FeCo5Ni12 (Cmmm, No. 65)
functional: r²SCAN
volume per atom: 10.6 Å^3/atom

Rb3NpTi2O8 (P-3m1, No. 164)
functional: r²SCAN
volume per atom: 18.0 Å^3/atom

beta′-CuZn
functional: r²SCAN
volume per atom: 12.4 Å^3/atom
observed: volume = 12.77 Å³/atom (diffraction)

Ba3Pd3Zn2 (Cmcm)
functional: r²SCAN
volume per atom: 26.5 Å^3/atom

Ag4Al7 (C2/m, No. 12)
functional: r²SCAN
volume per atom: 16.3 Å^3/atom

Cs4Sn3Br10 (I4/mmm)
functional: r2SCAN+rVV10
volume per atom: 39.9 Å^3/atom

PtAg6Au12 (R-3, No. 148)
functional: r²SCAN
volume per atom: 17.3 Å^3/atom

C20H12N2O8 (P-1, No. 2)
functional: r2SCAN+rVV10
volume per atom: 9.8 Å^3/atom
observed: volume = 10.38 Å³/atom (296 K, diffraction)

U2Np3O10 (P-1, No. 2)
functional: r2SCAN+U
volume per atom: 13.5 Å^3/atom

InGaPaCl6 (P-31c)
functional: r2SCAN+rVV10
volume per atom: 32.5 Å^3/atom

HfAuSi (Pnma, No. 62)
functional: r²SCAN
volume per atom: 17.0 Å^3/atom

Zr5Fe6Al (Immm, No. 71)
functional: r²SCAN
volume per atom: 16.4 Å^3/atom

K3Ag3MgBr8 (R-3m)
functional: r2SCAN+rVV10
volume per atom: 29.7 Å^3/atom

RbGdMgTe3 (Cmcm)
functional: r2SCAN+rVV10
volume per atom: 35.7 Å^3/atom

Cu5Ge2 (R-3m, No. 166)
functional: r²SCAN
volume per atom: 13.5 Å^3/atom

Tl2CaPbO6 (R3, No. 146)
functional: r²SCAN
volume per atom: 14.4 Å^3/atom